Simulation summary

Q: What does DD-RSH-CAM give for RbNa2LaI6 (R3)?
A: The theoretical smallest direct gap is 5.877 eV.

Task: estimate the hybrid DFT (HSE06) result for SrHfV2O8 (#12) (uniaxially strained by -0.75% along [001]).
Answer: theoretical smallest direct gap 4.720 eV

Task: estimate the r2SCAN0 result for Nb2WO8 (#8).
Answer: theoretical smallest direct gap 4.629 eV

Task: estimate the hybrid DFT (HSE06) result for In3GaP3As (#6) (biaxially strained by -1.5% in the (001) plane).
Answer: theoretical smallest direct gap 1.234 eV, energy relative to the unstrained cell 5.000 meV/atom and mean in-plane stress, positive in tension -2.164 GPa

Q: What does hybrid DFT (HSE06) give for orthorhombic barium metasilicate?
A: The theoretical smallest direct gap is 6.501 eV.

Task: estimate the TASK result for CsK2Br3 (#71) (under 4 GPa).
Answer: theoretical smallest direct gap 7.397 eV

Task: estimate the evGW0@PBEsol result for PbBr3 (#12) (sheared by +3.38% between the [100] and [010] axes).
Answer: theoretical smallest direct gap 3.635 eV

Q: What does BLYP give for ordered LiSe0.75S0.25 (#156)?
A: The theoretical smallest direct gap is 0.236 eV.

Task: estimate the DFT (r2SCAN) result for Zn3Pb3Se5Te (#156).
Answer: theoretical smallest direct gap 1.271 eV

Q: What does hybrid DFT (HSE06) give for CdSnGeO5 (C2/c)?
A: The theoretical smallest direct gap is 3.533 eV.

Q: What does CAM-B3LYP give for SrCaMgS3 (#15) (cell parameters taken from SrCaMgSe3)?
A: The theoretical smallest direct gap is 6.207 eV.

Q: What does HSE06+D3(BJ) give for ordered GaSe0.5S0.5 (#156) (uniaxially strained by +0.5% along [1-100])?
A: The theoretical smallest direct gap is 2.154 eV, the energy relative to the unstrained cell is 0.182 meV/atom and the uniaxial stress, positive in tension is 0.525 GPa.

Task: estimate the DD-r2SCANH result for 33R-SiC (R3m) (-0.5% biaxial strain in the (11-20) plane).
Answer: theoretical smallest direct gap 4.413 eV
As measured, unstrained SiC (cubic, F-43m) has a smallest direct gap of 6.0 eV (300 K).

Task: estimate the hybrid DFT (HSE06) result for SrZrBi2O8 (#12).
Answer: theoretical smallest direct gap 1.695 eV, hole mass (harmonic mean over directions) 2.542 m_e, shear modulus (Hill average) 66.82 GPa, Young's modulus (Hill average) 174.2 GPa, Poisson's ratio (Hill average) 0.303 and longitudinal speed of sound in a polycrystal 5.804 km/s

Task: estimate the TASK result for ordered Cd0.75Zn0.25O (#139).
Answer: theoretical smallest direct gap 2.286 eV
Measurements on Cd0.75Zn0.25O (alloy, Fm-3m) find an optical gap of 2.8 eV.

Task: estimate the r2SCAN+SOC result for BaSnF6 (barium hexafluorostannate) (#166) (ε = +2% along [11-20], all other strain components zero).
Answer: theoretical smallest direct gap 6.093 eV